DFT results

Within DFT (PBE), Mn3Ni in Pm-3m (remark: doubtful: it includes the strain energy of another functional's geometry) is found to have a ΔH_f of 0.05 eV per atom.
TiBi2FeO6 in C2/m was studied in PET-OMat-S (machine-learned potential), where its G_VRH equals 48.84 GPa and its Young's modulus (Voigt–Reuss–Hill average) equals 99.06 GPa.
TaNbCo4 in P-6m2 was studied in PET-OMat-S (machine-learned potential), where its bulk modulus B equals 208 GPa.
Within MACE-MPA-0 (machine-learned potential), SbBN2 in R3m is found to have a ΔH_f of 0.32 eV per atom.
Within DFT (PBE), YGaN2 in P3m1 (remark: doubtful) is found to have a directional harmonic mean hole mass ⟨1/m_h*⟩⁻¹ of 1.706 m0.
Within MACE-MPA-0 (machine-learned potential), In3AlO6 in R3 (-2.4% biaxial strain in the (10-10) plane) is found to have an elastic strain energy of 11.78 meV per atom and a mean biaxial stress (tension positive) of -6.709 GPa.
Within vdW-DF-cx, Sr2RuTiO6 in P4/mmm (under an applied pressure of 8 GPa) (remark: doubtful) is found to have a spin polarisation in the vicinity of the Fermi level of 14.46 % and a largest on-site spin moment of 0.244 μB.
Within DFT (PBE), ZrTi2V2N5 in Immm (+1% (001) biaxial strain) is found to have a cell length a of 3.061 Å, a unit cell dimension b of 4.348 Å, a unit cell dimension c of 14.95 Å, a mass density of 5.989 g/cm3, a mean nearest-neighbour distance of 2.102 Å and a minimum distance from Ti to its nearest neighbors of 2.079 Å.
Within PBE+D3(BJ), Sb8Te3Se9 in Pm (+1% uniaxial strain along [010]) is found to have a d_max from Te to its first coordination shell of 2.963 Å and an average lateral strain of -0.322 %.
wurtzite SiGe (uniaxially strained by -2.25% along [1-100]) was studied in r2SCAN meta-GGA, where its atomic volume equals 21.1 Å³/atom.
Within rev-vdW-DF2, trinickel disulfide (Ni3S2) in R32 ((0001) biaxial strain, ε_∥ = +3%, ε_⊥ = 0) is found to have a D(E) averaged from about 0.2 eV below to about 0.2 eV above E_F of 0.450 states/eV per atom, an elastic strain energy of 21.96 meV per atom and a mean biaxial stress (tension positive) of 8.387 GPa.
Within DFT (PBE), NaLiSO in P3m1 is found to have an atomic volume of 17.1 Å³/atom.
Within SevenNet-0 (machine-learned potential), Sr3Hf2NbO9 in P4/mmm is found to have an atomic volume of 14.1 Å³/atom.
Within optB88-vdW, HfMoS4 in C2/m (remark: doubtful: it includes the strain energy of another functional's geometry) is found to have a ΔH_f of -1.23 eV per atom.
PbMnTi2O6 in P4/mmm was studied in DFT (PBEsol) (remark: doubtful), where its directional harmonic mean hole mass ⟨1/m_h*⟩⁻¹ equals 1.667 m0.
Within DFT (PBEsol), FePtNi2 in Pmm2 is found to have a cell length a of 3.683 Å, a unit cell dimension b of 3.691 Å, a unit cell dimension c of 10.63 Å, a mass density of 12.70 g/cm3 and a mean nearest-neighbour distance of 2.521 Å.
Within r²SCAN+rVV10, WMo3Te8 in Imm2 (remark: doubtful: two programs disagree under rev-vdW-DF2) is found to have a directional harmonic mean hole mass ⟨1/m_h*⟩⁻¹ of 1.359 m0.
Within DFT (PBE), CePdBi in F-43m is found to have a largest on-site spin moment of 0.907 μB.
Within r2SCAN meta-GGA, SnSi3Ge4 in P-4m2 (uniaxially strained by +0.8% along [001]) is found to have a lowest optical-branch frequency at the BZ center (negative for an imaginary mode) of 62.61 cm⁻¹.
Within DFT (PBEsol), In2NAs in P3m1 (+1% (0001) biaxial strain) is found to have an ε_⊥ (normal to the (0001) plane) of -0.689 %.
Within MACE-MPA-0 (machine-learned potential), CaMnSi in P4/nmm (+1.5% uniaxial strain along [001]) (remark: doubtful: it relaxed to a cell whose proportions differ from the given one's by over 8%) is found to have an atomic volume of 20.9 Å³/atom. As measured, unstrained CaMnSi (P4/nmm) has a volume of 20.82 Å³/atom (diffraction).
GaBN2 in Pmm2 was studied in vdW-DF2, where its conduction-band effective mass equals 0.52 m0.
HfTi3O8 in Pm ((001) biaxial strain, ε_∥ = +2%, ε_⊥ = 0) was studied in SCAN, where its conduction-band effective mass equals 1.21 m0.
TaSiGe in F222 was studied in r2SCAN meta-GGA, where its mass density equals 10.09 g/cm3, its mean nearest-neighbour distance equals 2.562 Å, its cell length a equals 4.864 Å, its unit cell dimension b equals 8.675 Å, its unit cell dimension c equals 8.787 Å and its average distance from the Ta site to its 10 nearest neighbors equals 2.777 Å.
HfSSe in R3m was studied in PET-OMat-S (machine-learned potential), where its G_VRH equals 27.04 GPa, its Young's modulus (Voigt–Reuss–Hill average) equals 67.37 GPa, its elastic constant C11 equals 86.04 GPa, its elastic constant C12 equals 26.50 GPa, its elastic constant C13 equals 21.52 GPa and its elastic constant C33 equals 86.88 GPa.
Within DFT (PBEsol), NbZrN2 in P3m1 ([0001], [1-100] shear strain component = +1.5%) is found to have a D(E) averaged from about 0.2 eV below to about 0.2 eV above E_F of 0.707 states/eV per atom, a Fermi-surface average of v_F of 2.893 10⁵ m/s, an elastic strain energy of 0.359 meV per atom and a shearing stress (τ) of 0.577 GPa.
Within DFT (PBEsol), CoNi3Si8 in Pmmm (under an applied pressure of 15 GPa) is found to have a cell length a of 3.702 Å, a unit cell dimension b of 5.195 Å, a unit cell dimension c of 7.408 Å, a mass density of 5.358 g/cm3, a mean nearest-neighbour distance of 2.248 Å and a minimum distance from Co to its nearest neighbors of 2.239 Å.
Y6ScGaN8 in P2/m was studied in PET-MAD-S 1.6 (machine-learned potential), where its atomic volume equals 13.7 Å³/atom.
Within PET-OMat-S (machine-learned potential), Ti3VO8 in P-4m2 (uniaxially strained by +0.8% along [001]) is found to have an atomic volume of 11.7 Å³/atom.
face-centered cubic elemental silver (under an applied pressure of 3 GPa) was studied in SCC-DFTB (tight binding), where its D(E) averaged from about 0.2 eV below to about 0.2 eV above E_F equals 0.329 states/eV per atom and its Fermi-surface average of v_F equals 11.83 10⁵ m/s.
W2SSe3 in P3m1 (+0.75% (0001) biaxial strain) was studied in HSE06@PBE, where its theoretical energy gap equals 1.22 eV.
AlB7N8 in Fmm2 was studied in HSE06 hybrid DFT, where its theoretical energy gap equals 5.03 eV.